DFT results

rhombohedral Cd6HgTe7 in R3m | LDA | volume per atom 33.3 Å3/atom
monoclinic ScCu2AlO4 in C2/m, ε_biax = +1% in the (001) plane | PBEsol | volume per atom 11.4 Å3/atom
monoclinic LiAgGeS3 in P21, ε_biax = +1% in the (001) plane | revPBE+D3(BJ) | volume per atom 20.4 Å3/atom
hexagonal Mg2ZnO3 in P-6m2, +1.2% uniaxial deformation along [1-100] | MACE-MPA-0 (machine-learned potential) | volume per atom 11.5 Å3/atom
C14 TiZn2 in P63/mmc | PBEsol | volume per atom 14.4 Å3/atom; vs lab value: volume = 15.19 Å³/atom (diffraction)
orthorhombic MgHgTe2 in Imma | PBEsol | volume per atom 26.7 Å3/atom
tetragonal GeSiO4 in I-4 | PBE | volume per atom 15.9 Å3/atom
4H-Ge in P63/mmc | optB88-vdW | volume per atom 24.3 Å3/atom; vs lab value: Ge (Fd-3m): volume = 22.63 Å³/atom (diffraction)
double perovskite Ba2CoMoO6, ε_biax = +2% in the (001) plane | r²SCAN (remark: doubtful: the cells may differ in a second way, such as a distortion that only some of them made, so their differences needn't come from the stated change) | volume per atom 13.3 Å3/atom; vs lab value: unstrained Ba2CoMoO6 (Fm-3m): volume = 13.22 Å³/atom (diffraction)
trigonal Sc2GaN3 in P-3m1 | PBE | volume per atom 10.9 Å3/atom
trigonal Se (selenium) in P3121, ε_biax = -1% in the (0001) plane | PET-MAD-S 1.6+D3(BJ) (machine-learned potential) (remark: doubtful: it relaxed to a cell whose proportions differ from the given one's by over 8%) | volume per atom 27.1 Å3/atom; vs lab value: unstrained Se (P3221): volume = 27.10 Å³/atom (diffraction)
monoclinic SnGeTeSe in Cm | PBE | volume per atom 28.4 Å3/atom
hexagonal MoSSe in P-6m2 | PBE+D3(BJ) | volume per atom 18.4 Å3/atom
monoclinic Ga3In3As2Sb4 in Cm | PBEsol | volume per atom 29.4 Å3/atom
orthorhombic AgInBi in Imm2 | PBEsol | volume per atom 24.0 Å3/atom
tetragonal La2AgInSb4 in P-4m2, 6 GPa | r²SCAN | volume per atom 25.6 Å3/atom
rhombohedral LiBiHf2O6 in R3 | PBEsol | volume per atom 12.8 Å3/atom
tetragonal Fe3Pt2Pd3 in P-4m2 | PBE | volume per atom 14.4 Å3/atom
rhombohedral Fe4Ni in R-3m | PBE | volume per atom 11.7 Å3/atom
hexagonal Ba3ZrRu2O9 in P63/mmc | PBEsol | volume per atom 13.6 Å3/atom; vs lab value: volume = 13.76 Å³/atom (diffraction)
NaNbO3 in R3m | PBEsol | volume per atom 12.4 Å3/atom; vs lab value: NaNbO3 (Pbcm): volume = 11.89 Å³/atom (diffraction)
tetragonal CuCdPb2O4 in P4mm | rev-vdW-DF2 | volume per atom 16.2 Å3/atom
tetragonal WS3 (tungsten trisulfide) in P4/ncc | PBEsol | volume per atom 24.1 Å3/atom
Ga3Al5N3As5 in Cm, +0.5% biaxial strain in the (100) plane | PET-OMat-S (machine-learned potential) | volume per atom 19.1 Å3/atom
orthorhombic Cs2LiVS4 in Fddd | r²SCAN | volume per atom 31.3 Å3/atom; vs lab value: volume = 29.98 Å³/atom (diffraction)
orthorhombic Ti2MoCN2 in Imm2 | PET-OMAD-S (machine-learned potential) | volume per atom 9.7 Å3/atom
orthorhombic MgSn2CdS4 in Cmmm, 2 GPa | PBE | volume per atom 21.6 Å3/atom
orthorhombic SrFe2O3 in Cmmm | CHGNet 0.3.0 (machine-learned potential) (remark: doubtful: it relaxed to a cell whose proportions differ from the given one's by over 8%) | volume per atom 14.5 Å3/atom
trigonal Hf2S3Se in P3m1 | rVV10 | volume per atom 23.4 Å3/atom
rhombohedral LaYAl2S6 in R32, ε_biax = +2.4% in the (0001) plane | PBEsol | volume per atom 19.9 Å3/atom
trigonal CdBeSSe in P3m1 | PET-OMAD-S (machine-learned potential) | volume per atom 20.6 Å3/atom
trigonal GaAlNP in P3m1, -2.4% uniaxial deformation along [11-20] | PBEsol | volume per atom 15.3 Å3/atom